At the GGA-PBEsol level, tetragonal AlB2N3 (P-4m2, no. 115) shows a cell volume per atom of 7.2 Å³/atom.
According to MACE-MPA-0 (machine-learned potential), orthorhombic ZrAsSe (Immm, no. 71) has a Voigt–Reuss–Hill shear modulus of 49.91 GPa, an E_Hill of 123.1 GPa, a Hill-averaged Poisson ratio of 0.234, a longitudinal wave velocity of the polycrystalline aggregate of 4.718 km s⁻¹, a speed of sound (shear waves, polycrystal) of 2.781 km s⁻¹ and a Debye temperature Θ_D from the average sound velocity of 332.4 K.
According to r²SCAN, orthorhombic Sc3InN4 (Pmmm, no. 47) (+2.4% biaxial strain in the (010) plane, other dimensions held) (remark: without LO-TO splitting) has a highest-frequency Γ mode without LO–TO splitting of 560 cm⁻¹.
At the PET-MAD-S 1.6 (machine-learned potential) level, HfZrTi2Ge2Si6 (C2) shows a cell volume per atom of 15.6 Å³/atom.
According to r²SCAN, trigonal Cd3HgS2Te2 (P3m1, no. 156) (+2% uniaxial strain along [0001]) has a cell volume per atom of 30.4 Å³/atom.
According to r²SCAN, rhombohedral CaHgBr2 (R-3m, no. 166) has a formation energy per atom of -1.74 eV per atom.
According to PET-OMat-S (machine-learned potential), hexagonal Zr5In (P-62m, no. 189) has a bulk modulus B of 90 GPa.
According to HSE06, cubic IrPS (P2_13, no. 198) has a computed E_g of 2.86 eV.
According to MACE-MPA-0 (machine-learned potential), monoclinic In4SiO8 (C2/m, no. 12) has a Voigt–Reuss–Hill shear modulus of 39.74 GPa, an E_Hill of 104.8 GPa, a Hill-averaged Poisson ratio of 0.319, a longitudinal wave velocity of the polycrystalline aggregate of 5.095 km s⁻¹, a speed of sound (shear waves, polycrystal) of 2.627 km s⁻¹ and a Debye temperature Θ_D from the average sound velocity of 366.4 K.
At the LDA level, tetragonal Rh2GaB2 (I4/mmm, no. 139) shows a DOS within ~0.2 eV of E_F of 0.326 states/eV per atom.
At the HSE06 level, rhombohedral Cd2Fe3Si (R-3m, no. 166) (+2.4% biaxial strain in the (0001) plane, other dimensions held) shows a DOS within ~0.2 eV of E_F of 0.263 states/eV per atom, a spin polarization near E_F of -40.04 %, a maximum site-projected spin moment of 3.037 Bohr magnetons and a mean in-plane normal stress in the tension-positive convention of 5.312 GPa.
At the r²SCAN level, triclinic Sr2Ga2Al2Te5S3 (P1, no. 1) (remark: doubtful) shows a hole effective mass m_h* harmonically averaged over directions of 0.843 m0.
According to r²SCAN, orthorhombic RbSnH (Ama2, no. 40) (on the lattice of KSnH) (remark: without LO-TO splitting) has a highest-frequency Γ mode without LO–TO splitting of 1580 cm⁻¹.
According to r²SCAN, monoclinic Mg2ZrO4 (C2/m, no. 12) (remark: without LO-TO splitting) has a highest-frequency Γ mode without LO–TO splitting of 726 cm⁻¹.
According to HSE06, monoclinic KNa2TlBr3Cl (Pm, no. 6) has a cell volume per atom of 31.0 Å³/atom.
In experiments on unstrained FeAl (Pm-3m), the band gap is 0 eV (metallic, no gap). At the HSE06 level, orthorhombic iron monoaluminide (Imma, no. 74) (+3% biaxial strain in the (001) plane) (remark: doubtful: it relaxed to a cell whose proportions differ from the given one's by over 8%) shows a computed E_g of 0.00 eV.
At the r²SCAN level, CuS (P42/mmc) shows a DOS within ~0.4 eV of E_F of 0.400 states/eV per atom and a max. Γ phonon freq. (computed cell) of 344.1 cm⁻¹.
According to r2SCAN+rVV10, trigonal TiWAu (P-3m1, no. 164) has a cell volume per atom of 16.1 Å³/atom.
As measured, unstrained SrSnO3 (Pnma) has a volume of 13.07 Å³/atom (diffraction). At the r²SCAN level, orthorhombic strontium tin oxide (Cmcm, no. 63) (+1.6% uniaxial strain along [100]) shows a cell volume per atom of 13.4 Å³/atom.
At the GGA-PBEsol level, SrNiF6 (R-3m) (-4.5% biaxial strain in the (11-20) plane) shows a computed E_g of 1.32 eV.
At the PBEsol+SOC level, orthorhombic ZrTiPbO2 (Cmcm, no. 63) shows a net magnetic moment μ of 0.12 μB per atom.
At the PBEsol on HSE06 bands + SOC level, Ga2AlP3 (I-4m2) shows a one-third of the trace of the electron mobility tensor at 300 K of 314.8 cm²/Vs, an electron mobility (⊥ c, 300 K) of 301.3 cm²/Vs, an electron mobility μ_e in the c direction at 300 K of 341.9 cm²/Vs, a Tr(μ_h)/3 at T = 300 K of 180.9 cm²/Vs, a hole mobility in the ab plane at 300 K of 182.4 cm²/Vs and a hole mobility parallel to c at T = 300 K of 177.8 cm²/Vs.
At the GGA-PBEsol level, rhombohedral BiTlF6 (R-3, no. 148) (+2.4% biaxial strain in the (10-10) plane, other dimensions held) shows a computed E_g of 2.09 eV.
According to GGA-PBEsol, rhombohedral Cd3ZnSTe3 (R3m, no. 160) (+3% biaxial strain in the (11-20) plane, other dimensions held) (remark: doubtful: the gap is so narrow that the bands may be crossed or inverted) has a computed smallest direct gap of 0.056 eV.